Calculated properties

According to r²SCAN+D3(BJ), Nb4S3Se5 (No. 156) (-2.4% [1-100] uniaxial strain) (remark: without LO-TO splitting) has a highest Γ-point phonon frequency of 377 cm-1.
At the DFT (PBEsol) level, LuCo2B2 (No. 70) shows a DOS within ~0.2 eV of EF of 0.438 states/eV per atom, a G_Hill of 56.37 GPa, a modulus of elasticity (Hill average) of 154.2 GPa, a Poisson's ratio (Voigt–Reuss–Hill average) of 0.368, a longitudinal acoustic velocity (polycrystalline average) of 5.412 km/s and a S-wave velocity of the polycrystalline material of 2.475 km/s.
At the PET-OMAD-S (machine-learned potential) level, RbCsSc2S4 (No. 187) shows a lowest zone-center optical phonon frequency (negative if imaginary) of 56.47 cm-1.
Measurements on unstrained HfO2 (monoclinic, P21/c) find a band gap of 5.7 eV. According to HSE06 hybrid DFT, HfO2 (Pca21) (-3% biaxial strain in the (001) plane) has a calculated energy band gap of 6.0 eV.
At the HSE06 hybrid DFT level, La2InCd (No. 123) shows a formation energy from the elements of -0.5 eV per atom.
At the HSE12s level, SrCaPI (No. 160) shows an average volume per atom of 32 A^3/atom.
At the PET-OMat-S (machine-learned potential) level, CuAgAl2Br8 (C2) shows an average volume per atom of 35 A^3/atom.
According to HSE06 hybrid DFT, AuGaSe2 (P42/m) has an a of 6.528 angstrom, a lattice parameter c of 6.396 angstrom, a calculated density of 5.174 g cm⁻³, a nearest-neighbor distance averaged over all atoms of 2.430 angstrom, a shortest bond length from Se to its first coordination sphere of 2.425 angstrom and a maximum distance from Se to its first-shell neighbors of 2.447 angstrom.
According to r²SCAN+D3(BJ)-ATM, LaTiTaO6 (No. 163) has a lowest zone-center optical phonon frequency (negative if imaginary) of 15.25 cm-1, a mean electronic dielectric constant ε∞ of 4.551, a static refractive index n(0) averaged over directions of 2.133 and a linear birefringence (e-ray index minus o-ray index) of -0.209.
At the HSE06 hybrid DFT level, Ir4P4TeSe3 (No. 146) (using the Ir4As4TeSe3 cell parameters) shows a calculated lowest direct bandgap of 2.325 eV.
At the DFT (PBEsol) level, Mg2CdZnTe4 (P3m1) (remark: without LO-TO splitting) shows a highest Γ-point phonon frequency of 277 cm-1.
In experiments on Sc3As2 (Pnma), the volume is 20.49 Å³/atom (diffraction). According to vdW-DF3-opt2, Sc3As2 (R-3m) has an average volume per atom of 22 A^3/atom.
At the HSE06+D3(BJ) level, InAt3 (C2/m) shows a bulk elastic modulus of 17 GPa.
At the PET-MAD-S 1.6 (machine-learned potential) level, Cs2KLa3Se6 (No. 12) shows an average volume per atom of 35 A^3/atom.
At the DFT-LDA level, In3Ga2P4As (No. 44) (remark: doubtful: the gap is so narrow that the bands may be inverted) shows a hole effective mass mh* harmonically averaged over directions of 0.071 m_0.
According to SevenNet-0 (machine-learned potential), Ca6Sn2NF (No. 225) has a maximum phonon frequency at Γ (simulation cell) of 385.9 cm-1.